Simulation summary

AlB2-type yttrium disilicide, Ir-for-Si substitution, dopant: Ir, 2.08% / r2SCAN / a-axis lattice constant 4.064 angstrom / lattice parameter c 4.006 angstrom / average of the 3 shortest interatomic distances from the doping site 2.298 angstrom / atomic volume change ΔΩ/Ω0 -0.223 %
MgSc₅Ni₆ (space group Immm) / HSEsol / mean density of states in a window of roughly ±0.4 eV centred on EF 0.494 states/eV per atom
Hf2Ti3CN4 (space group I4mm) / r2SCAN / formation energy -1.75 eV per atom
MgZn3C4N8 (space group R-3m) / PBEsol / bulk modulus 117 GPa
CaPt₄Al₆ (space group P-6m2), neutral antisite Al on the Pt sublattice (10-fold site), cell size N_atoms = 66 / r²SCAN+SOC / mean density of states in a window of roughly ±0.4 eV centred on EF 0.332 states/eV per atom
Ti3Sn (space group Pm-3m), Sc substituting for Ti, 16.7% Sc / r2SCAN / mean density of states in a window of roughly ±0.4 eV centred on EF 1.348 states/eV per atom
tetradymite-type Sb2SeTe2 (space group R-3m), Cl substituting for Te, 1 in 14 / LAK / calculated width of the largest electronic gap close to EF 0.329 eV / calculated highest occupied to lowest unoccupied eigenvalue gap 0.000 eV; vs measured: undoped Sb2SeTe2 (R-3m): band gap 0.34 eV (296 K, optical transmission)
Sr₅TaSb₃O₁₅ (space group P3m1) / PBEsol (remark: doubtful: the cell and its end members may not have kept one structure) / mixing enthalpy with respect to P-3m1 Sr₅Ta₄O₁₅ and P-3m1 Sr₅Sb₄O₁₅ -6.586 meV atom⁻¹